r2SCAN+D3(BJ) predicts that V2TiReS8 in Amm2 has a volume per atom of 17.6 A^3/atom.

BEEF-vdW predicts that V6OsCo in Pm-3 has a volume per atom of 13.2 A^3/atom.

GGA-PBEsol gives CrSn2 in P6222 (+0.75% biaxial strain in the (0001) plane) a volume per atom of 19.8 A^3/atom. As measured, unstrained CrSn2 (Fddd) has a volume of 19.60 Å³/atom (diffraction).

rev-vdW-DF2 gives Pt3SSe3Te2 in Cm (+2% biaxial strain in the (001) plane) a volume per atom of 22.8 A^3/atom.

PET-OMAD-S (machine-learned potential) predicts that ordered Mg1.5Zn0.5Au in Cmmm has a volume per atom of 17.1 A^3/atom.

EAM (force field) gives WPd3Cu2 in P4/mmm (-2% biaxial strain in the (001) plane) a volume per atom of 14.4 A^3/atom.

GGA-PBEsol gives TiCo6Ge6 in P6/mmm (-2.25% uniaxial strain along [0001]) a volume per atom of 12.4 A^3/atom.

r²SCAN predicts that W3GaC2 in P63/mmc (-1.6% biaxial strain in the (0001) plane) has a volume per atom of 12.2 A^3/atom.

GGA-PBEsol gives ordered In0.25Al0.75Sb0.75As0.25 in P3m1 a volume per atom of 28.9 A^3/atom.

r²SCAN predicts that TiTa2Mo in P4/mmm has a volume per atom of 17.2 A^3/atom.

HSE gives Ta3Ti3WIr5 in Cmm2 (at 2.5 GPa) a volume per atom of 15.3 A^3/atom.

HSE06+D3 gives C2N2 in Pbca (at 1 GPa) a volume per atom of 15.6 A^3/atom.

r2SCAN+D3(BJ) predicts that C6H9N3S2 in P21 (+1.2% biaxial strain in the (001) plane) has a volume per atom of 11.8 A^3/atom.

r²SCAN predicts that Li2CuSbS4 in Pc (-1% biaxial strain in the (001) plane) has a volume per atom of 20.8 A^3/atom.

r2SCAN+D3(BJ)-ATM gives V2TaC2 in C2/c a volume per atom of 11.0 A^3/atom.

HSE06+D3 gives C2H6N10O2 in P-1 a volume per atom of 9.0 A^3/atom. In experiments on it, the volume is 8.73 Å³/atom (153 K, diffraction).